Calculated properties

According to r²SCAN, CsTaVO5 in #12 has a modulus of rigidity of 36.6 GPa and a Young's modulus of elasticity of 93 GPa. At the r²SCAN level, K3Ca2U3S8 in #166 shows a volume per atom of 26 Å³ per atom. According to r²SCAN, RaRu2O6 in #162 has a volume per atom of 16 Å³ per atom. According to r²SCAN, MgNi2Si2 in I4/mmm has a volume per atom of 14 Å³ per atom. At the r²SCAN level, Cu2ZnTcO6 in #1 shows a formation energy of -1.1 eV atom⁻¹. At the r2SCAN+U (U by linear response) level, NiMnCl4 in #43 (element: Ni) shows a r²SCAN+U bandgap E_g (U from r²SCAN linear response, no V) of 3.65 eV. At the HSEsol level, KAgSe in P4/nmm shows a formation energy of -0.8 eV atom⁻¹. According to r²SCAN, Ba4Mn3NbO12 in #166 has a total magnetic moment per atom of 0.0 μB per atom. At the HSE level, MgAl2C3 in #164 shows a theoretical band gap E_g of 1.6 eV. According to GGA-PBE, ScPtAs in Pnma has a total magnetic moment per atom of 0.0 μB per atom. According to r²SCAN, lithium monosilicide in #88 has a formation energy of -0.2 eV atom⁻¹. Experimentally, LiSi (I41/a) has a formation enthalpy of -37 kJ/mol (at 298 K, from hydrogen sorption equilibria). At the r2SCAN+U level, Na2WTcO6 in #2 shows a formation energy of -2.1 eV atom⁻¹. According to HSE, TlInF4 in #63 has a formation energy of -2.4 eV atom⁻¹. According to r2SCAN+rVV10, CoScTe in F-43m has a formation energy of -0.8 eV atom⁻¹. According to HSE, CaZnGe in Pnma has a theoretical band gap E_g of 0.0 eV. At the r2SCAN+rVV10 level, TlAgSnTe4 in #82 shows a formation energy of -0.2 eV atom⁻¹. According to r2SCAN+rVV10, CaPt5 in #191 has a total magnetic moment per atom of 0.0 μB per atom. According to r2SCAN+rVV10, Fe(OH)Cl in #164 has a total magnetic moment per atom of 0.0 μB per atom. According to r2SCAN+U, Na2MnF5 in #15 has a formation energy of -2.9 eV atom⁻¹. At the r2SCAN+U level, Fe4F13 in #5 shows a crystal density of 3.47 g/cm^3. At the r2SCAN+U level, La2CrO5 in #62 shows a largest atom-resolved magnetic moment of 1.57 μ_B, a magnetisation μ_0M of 0.00 T and a magnetic energy difference ΔE = E_other − E_FM (lowest-energy other order) of -1.1 meV per magnetic atom. At the r2SCAN+rVV10 level, Y8Ge3I8 in R-3m (remark: the magnetic order is undecided) shows a total magnetic moment per atom of 0.1 μB per atom. At the r²SCAN level, cubic barium chloride in #225 (ISPIN = 1) shows a formation energy of -3.0 eV atom⁻¹. Experimentally, BaCl2 (Pnma) has a formation enthalpy of -855.3 kJ/mol, or -2.955 eV/atom (quoted from a thermochemical compilation). According to r²SCAN, BaAg2SiO4 in #23 has a crystal density of 6.28 g/cm^3, a signed distance to the hull of all other phases (positive above) of 65 meV per atom and a cohesive energy of 4.99 eV atom⁻¹.